Simulation summary

Crystal; Symmetry; Functional; Remark; Result; measured
tetragonal Li7P5; I-42m; LAK; -; calculated Eg 1.6 eV; -
hexagonal MgTm4S7; P63; DFT (r2SCAN); 4f moments left out; magnetization M 0.0 μB/atom; -
CaFe2O4-type TiCrNaO4; -; r²SCAN+U; -; "largest atomic magnetic moment 2.39 Bohr magnetons; magnetisation μ0M 0.00 T; energy advantage of parallel spin alignment over the best alternative arrangement -1 meV per magnetic atom"; -
hexagonal CdSO4; P6222; DFT (r2SCAN); -; magnetization M 0.0 μB/atom; -
CoOs; P4/mmm; DFT (r2SCAN); -; E_form 0.3 eV/atom; -
tetragonal RuMnAs; P4/nmm; DFT (r2SCAN); -; "largest atomic magnetic moment 3.95 Bohr magnetons; magnetisation μ0M 0.00 T; magnitude of the spin polarization at the Fermi level 0.0 %; energy advantage of parallel spin alignment over the best alternative arrangement -47 meV per magnetic atom"; RuMnAs (P-62m): saturation moment per atom 1.32 μB (powder, saturation magnetization)
rhombohedral Mo2NbTe5I; R3m; r²SCAN+rVV10; -; calculated Eg 0.3 eV; -
tetragonal MgKAs; P4/nmm; r²SCANh; -; "calculated minimum direct band gap 2.27 eV; ρ_calc 2.87 g/cm³; E_hull (compound itself excluded from the hull) -124 meV atom⁻¹"; -
monoclinic Ir2CoMnSi2; P21/m; DFT (r2SCAN); -; bulk modulus B 161 GPa; -
orthorhombic CoF3; C2221; r²SCANh; -; magnetization M 0.0 μB/atom; -
CaPt; F-43m; DFT (PBE); -; "ρ_calc 5.75 g/cm³; E_coh per atom 3.96 eV/atom"; -
double perovskite MnNiY2O6; -; r²SCAN+U; -; "largest atomic magnetic moment 2.71 Bohr magnetons; magnetisation μ0M 0.54 T; energy advantage of parallel spin alignment over the best alternative arrangement 6 meV per magnetic atom"; ordered moment 3.12 μB (for Mn, 10 K, neutron powder diffraction), saturation moment per atom 0.497 μB (polycrystal, 5 K, magnetization up to 5 T)
monoclinic V2K9P4F5; Cm; DFT (r2SCAN); -; volume 26 Å^3/atom; -
tetragonal Ta8LaN; P4/nmm; DFT (r2SCAN); -; E_form -0.3 eV/atom; -
Sr(OH)2·2H2O; C2; r²SCAN+rVV10; -; E_form -1.4 eV/atom; -
cubic Be2Sc; Fd-3m; DFT (PBE); -; "ρ_calc 2.71 g/cm³; E_hull (compound itself excluded from the hull) 81 meV atom⁻¹; E_coh per atom 3.93 eV/atom; total density of states (TDOS) at EF 0.54 per eV per atom"; -